At the non-SCC DFTB (tight binding) level, 19H-SiC (+1.5% equibiaxial strain in (0001)) shows an average volume per atom of 10.8 Å^3/atom. When unstrained SiC (P3m1) is measured, the volume is 10.34 Å³/atom (diffraction).
According to PBEsol, Pb2ZrTiO6 (R3m) (-1% uniaxial strain along [0001]) has an average volume per atom of 13.2 Å^3/atom.
According to GFN1-xTB (tight binding), PtNi3Si4 (Pm) (-0.5% biaxial strain in the (001) plane) (remark: doubtful: it relaxed to a cell whose proportions differ from the given one's by over 8%) has an average volume per atom of 14.5 Å^3/atom.
At the MACE-MPA-0 (machine-learned potential) level, cubic YSc₃N (#221) shows an average volume per atom of 19.8 Å^3/atom.
At the PET-OMAD-S (machine-learned potential) level, hexagonal Nb₂RuN₃ (#189) shows an average volume per atom of 10.2 Å^3/atom.
At the r2SCAN level, monoclinic ordered ZnGeAs₀.₅P₁.₅ (#5) shows an average volume per atom of 20.5 Å^3/atom.
According to r2SCAN, ZrGeO4 (Pmmn) has an average volume per atom of 10.7 Å^3/atom. When ZrGeO4 (I41/a) is measured, the volume is 10.41 Å³/atom (diffraction).
At the MACE-MPA-0 (machine-learned potential) level, tetragonal CdTlAg₄La₂ (#123) shows an average volume per atom of 24.6 Å^3/atom.
At the MACE-MPA-0 (machine-learned potential) level, Sn2GeSiO8 (Pmmm) (+1.6% uniaxial strain along [100]) shows an average volume per atom of 10.9 Å^3/atom.
At the PBEsol level, petedunnite (ZnCaSi₂O₆) shows an average volume per atom of 11.1 Å^3/atom. Experimentally, it has a volume of 11.10 Å³/atom (298 K, diffraction).
According to PBE, GaBNP (P3m1) has an average volume per atom of 12.0 Å^3/atom.
According to MACE-MPA-0 (machine-learned potential), wurtzite MgTe has an average volume per atom of 34.5 Å^3/atom. In the lab, it shows a volume of 32.42 Å³/atom (diffraction).
According to PBE+U, orthorhombic Cr₂SrP₂O₁₀ (#70) has an average volume per atom of 11.6 Å^3/atom.
According to PBE+D3(BJ), moncheite (PtTe₂) has an average volume per atom of 24.1 Å^3/atom. Experiment gives it a volume of 24.43 Å³/atom (diffraction).
According to LDA, MgTiO3 (P4mm) (at 5 GPa) has an average volume per atom of 11.1 Å^3/atom. Measurements on MgTiO3 (R-3) at ambient pressure find a volume of 10.25 Å³/atom (diffraction).
According to bond-order (force field), orthorhombic Cd₃SeTe₂ (#44) has an average volume per atom of 31.7 Å^3/atom.
At the PBEsol level, rhombohedral Ga₃Cd₅ (#166) shows an average volume per atom of 19.8 Å^3/atom.
According to PBE, trigonal ordered Sn₀.₂₅Si₀.₇₅ (#156) has an average volume per atom of 23.9 Å^3/atom.
According to PBE+D3(BJ), W3ZrSe8 (Pmm2) has an average volume per atom of 20.7 Å^3/atom.
At the WC level, hexagonal close-packed Nb shows an average volume per atom of 18.0 Å^3/atom. When Nb (Im-3m) is measured, the volume is 18.56 Å³/atom (diffraction).
At the RPBE level, rutile SnO₂ shows an average volume per atom of 12.9 Å^3/atom. In the lab, it shows a volume of 11.92 Å³/atom (diffraction).
At the LDA level, cubic SrLi₂ (#227) shows an average volume per atom of 29.3 Å^3/atom.
According to LDA, MgCuPCl (Pmm2) (at 3 GPa) has an average volume per atom of 19.3 Å^3/atom.
At the PET-MAD-S 1.6 (machine-learned potential) level, Hf4ZrN5 (I4/mmm) shows an average volume per atom of 11.7 Å^3/atom.